Calculated properties

The (11-20) surface of barium strontium chloride (BaSrCl4) (R-3m) (thickness t = 5.0 Å) was studied in HSE06, where its calculated band gap equals 6.11 eV.
Within BEEF-vdW, Li2In4Bi2SeS3 (C2) (remark: doubtful: it includes the strain energy of another functional's geometry) is found to have an E_f of -0.54 eV atom⁻¹.
A N substitutional on O in Rb3WO3F3 (R3) (site fraction 1/9) was studied in r²SCAN+rVV10, where its total spin moment per cell equals 1 μB.
A neutral Pb antisite on the Fe site in lithium iron lead oxide (LiFePb2O6) (R3) (pure-element reservoirs, 40-atom supercell) was studied in MS0 (remark: doubtful: it includes the strain energy of another functional's geometry), where its formation enthalpy equals 3.28 eV.
Within PET-OMat-S (machine-learned potential), Nb2Ir2In intermetallic (P4/mbm) (remark: without LO-TO splitting) is found to have a highest-frequency Γ mode without LO–TO splitting of 256 cm^-1.
The (110) surface of Ta3W5 intermetallic (P4/mmm) (thickness t = 11.3 Å) was studied in PET-MAD-S 1.6 (machine-learned potential), where its γ_surf equals 3.16 J/m^2.
barium calcium ruthenium oxide (Ba3CaRu4O12) (Amm2) was studied in r2SCAN (remark: doubtful), where its magnetization M equals 0.40 Bohr magnetons per atom.
The (010) surface of In2Al2AsSb3 (P1) (4.4 Å film) was studied in optPBE-vdW, where its E_vac − E_VBM equals 5.18 eV.
An Ag substitutional on Pt in Hf2MoPt intermetallic (Fm-3m) (site fraction 1/8) was studied in r2SCAN (remark: doubtful), where its energy of substitution equals 2.83 eV.
A neutral Ge monovacancy (next to 6 Hf and 3 Ti) in hafnium titanium germanide (HfTiGe) (P31m) (27 atoms/cell) was studied in r2SCAN, where its DOS within ~0.4 eV of E_F equals 0.651 states/eV per atom.
lanthanum yttrium zirconium oxide (LaY3Zr4O14) (R-3m) was studied in HSE06, where its calculated band gap equals 4.70 eV.
A neutral Ru monovacancy (site 1 of 2) in Ru3CoRh2Al6 intermetallic (Cmmm) (pure-element reservoirs, 36-atom supercell) was studied in PBEsol (remark: doubtful), where its formation enthalpy equals 1.77 eV.
Within RS-DDH, a P substitutional on Te in Na3TeH (P63/mmc) (site fraction 1/6) is found to have a total spin moment per cell of 1 μB and a largest atomic spin magnetic moment of 0.327 μB.
Within MACE-MPA-0 (machine-learned potential), La4Pt2Pd2AsP3 (Imm2) is found to have an average volume per atom of 21.7 A^3/atom.
Within LDA, TaSe2 (P-6m2) is found to have a DOS within ~0.4 eV of E_F of 0.683 states/eV per atom.
The (10-10) surface of La6RhSn2 intermetallic (P-62m) (thickness t = 7.3 Å) was studied in PBEsol, where its DOS within ~0.2 eV of E_F equals 1.184 states/eV per atom.
Within r2SCAN, lanthanum zinc silicide (LaZnSi) (F222) is found to have a bulk modulus K of 79 GPa.
Within LDA, the (11-20) surface of indium gallium phosphide (InGa4P5) (R3m) (thickness t = 5.9 Å) (remark: doubtful: it includes the strain energy of another functional's geometry) is found to have a γ_surf of 0.98 J/m^2.
Within LDA, the (11-20) surface of Au3Cu intermetallic (R-3m) (thickness t = 4.3 Å) is found to have a DOS within ~0.2 eV of E_F of 0.306 states/eV per atom.
An As substitutional on S (site 3 of 6) in Ge3Bi2S6 (Cm) (site fraction 1/18) was studied in r²SCAN+rVV10, where its DOS within ~0.4 eV of E_F equals 0.154 states/eV per atom.
Within HSE06, the (001) surface of Rh4Pd intermetallic (Immm) (thickness t = 13.5 Å) is found to have a calculated band gap of 0.00 eV.
Within MACE-MPA-0 (machine-learned potential), a neutral Ga antisite on the Y site in Y2IrNi3Ga4 intermetallic (P-4m2) (pure-element reservoirs, 30-atom supercell) is found to have a formation enthalpy of 2.90 eV.
A P substitutional on S (site 3 of 5) in Mg4Zn4S5Te3 (P3m1) (site fraction 1/15) was studied in r²SCAN+D4 (remark: doubtful), where its total spin moment per cell equals 0.250 μB and its largest atomic spin magnetic moment equals 0.041 μB.
Si substituting for Ga (site 1 of 3) in Ga5Al2Sb7 (P1) (1 in 10) was studied in HSE06, where its calculated max. energy gap near E_F equals 0.878 eV and its calculated energy separation between the highest filled and lowest empty states equals 0.000 eV.
Within HSE06, a S substitutional on N in Y4AlSiNO8 (P21/c) (site fraction 1/4) is found to have a calculated max. energy gap near E_F of 3.141 eV, a calculated energy separation between the highest filled and lowest empty states of 1.566 eV, a total spin moment per cell of 1 μB and a largest atomic spin magnetic moment of 0.060 μB. In the lab, undoped Y4AlSiNO8 (P21/c) shows a band gap of 4.56 eV (powder, 295 K, diffuse reflectance).
Within LDA, a neutral S-on-Hg antisite in HgS (P42/mnm) (32-atom cell, Hg-rich) (remark: doubtful: it includes the strain energy of another functional's geometry) is found to have a formation enthalpy of 2.41 eV.
Within WC, Ga2S2Se (I41md) (remark: doubtful: it includes the strain energy of another functional's geometry) is found to have an E_f of -0.64 eV atom⁻¹.
Within HSE06, the (110) surface of Ti3MoRh2 (P4/mmm) (4.4 Å film) (remark: doubtful) is found to have a DOS within ~0.2 eV of E_F of 0.765 states/eV per atom.
The (0001) surface of Au4Zn (R-3m) (11.4 Å film) was studied in r2SCAN, where its mean NN distance equals 2.764 angstrom, its z_max − z_min of the slab's atomic positions equals 8.997 angstrom and its minimum interatomic distance equals 2.660 angstrom.
Within mBEEF, a neutral S monovacancy (site 6 of 7) in magnesium cadmium zinc sulfide (MgCd2Zn4S7) (Cm) (pure-element reservoirs, 28-atom supercell) (remark: doubtful: it includes the strain energy of another functional's geometry) is found to have a formation enthalpy of 3.14 eV.
Within PBEsol, a S substitutional on O (site 4 of 4) in cesium bismuth niobium oxide (CsBiNb2O7) (Pmc21) (dopant: S, 7.14%) is found to have a calculated max. energy gap near E_F of 1.462 eV and a calculated energy separation between the highest filled and lowest empty states of 1.462 eV.
Within r2SCAN, TaTiRh2Cu8 intermetallic (P-4m2) is found to have an average volume per atom of 12.6 A^3/atom.